DFT results

Q: What does DFT-r2SCAN give for BeCdS<sub>2</sub> [P-4m2]?
A: The atomic volume is 19.3 Å³/atom.

Q: What does r2SCAN+rVV10 give for IrCdKCl<sub>6</sub> [P312]?
A: The atomic volume is 27.0 Å³/atom.

Task: estimate the DFT-r2SCAN result for Al<sub>2</sub>Ni<sub>6</sub>Zr<sub>3</sub> [Im-3m].
Answer: atomic volume 14.2 Å³/atom

Q: What does DFT-r2SCAN give for RhKF<sub>5</sub> [Imma]?
A: The atomic volume is 16.0 Å³/atom.

Q: What does r2SCAN+rVV10 give for C<sub>17</sub>H<sub>16</sub>Br<sub>2</sub>N<sub>2</sub> [P2<sub>1</sub>]?
A: The atomic volume is 10.0 Å³/atom.

Q: What does r2SCAN+rVV10 give for KAtCl<sub>4</sub> [I4/mcm]?
A: The atomic volume is 31.6 Å³/atom.

Q: What does DFT-r2SCAN give for La2Pd5Ga5 [Pmmm]?
A: The atomic volume is 18.4 Å³/atom.

Task: estimate the DFT-r2SCAN result for AlMo [P4/nmm].
Answer: atomic volume 15.2 Å³/atom

Task: estimate the DFT-r2SCAN result for La3CoSi3 [P-1].
Answer: atomic volume 23.2 Å³/atom

Task: estimate the r2SCAN+rVV10 result for HgPbNa<sub>2</sub>Cl<sub>6</sub> [R3].
Answer: atomic volume 26.3 Å³/atom

Q: What does DFT-r2SCAN give for cubic scandium trihydride?
A: The atomic volume is 6.7 Å³/atom.

Q: What does r2SCAN+U give for PuTh<sub>3</sub>O<sub>8</sub> [R-3m]?
A: The atomic volume is 14.3 Å³/atom.

Task: estimate the r2SCAN+rVV10 result for PuNaRbCl<sub>6</sub> [P-31c].
Answer: atomic volume 32.4 Å³/atom

Q: What does DFT-r2SCAN give for Pt<sub>3</sub>MgSr<sub>2</sub>Sb<sub>4</sub> [P-4m2]?
A: The atomic volume is 24.1 Å³/atom.

Task: estimate the r2SCAN+rVV10 result for Ag4MnTe4 [I-42m].
Answer: atomic volume 28.4 Å³/atom

Q: What does DFT-r2SCAN give for Ag3Au2 [Immm]?
A: The atomic volume is 17.4 Å³/atom.

Q: What does r2SCAN+rVV10 give for C<sub>10</sub>H<sub>14</sub>N<sub>8</sub>O<sub>4</sub>S<sub>2</sub> [P2<sub>1</sub>/c]?
A: The atomic volume is 9.6 Å³/atom.

Q: What does DFT-r2SCAN give for Na<sub>3</sub>H<sub>2</sub>F [P-3m1]?
A: The atomic volume is 13.1 Å³/atom.

Q: What does r2SCAN+rVV10 give for BiMgLa<sub>2</sub> [P4/mmm]?
A: The atomic volume is 31.5 Å³/atom.

Task: estimate the r2SCAN+rVV10 result for YS2Br2 [P-1].
Answer: atomic volume 31.2 Å³/atom

Task: estimate the r2SCAN+rVV10 result for V<sub>4</sub>SiTe<sub>4</sub> [Pbam].
Answer: atomic volume 23.2 Å³/atom

Task: estimate the DFT-r2SCAN result for calcium zirconium oxide [R-3c].
Answer: atomic volume 13.2 Å³/atom
Measurements on CaZrO3 (Pm-3m) find a volume of 12.99 Å³/atom (diffraction).

Task: estimate the DFT-r2SCAN result for Cu4ScSe4 [I-42m].
Answer: atomic volume 20.3 Å³/atom

Task: estimate the r2SCAN+rVV10 result for In<sub>2</sub>Zn<sub>2</sub>HgI<sub>6</sub> [P-1].
Answer: atomic volume 36.8 Å³/atom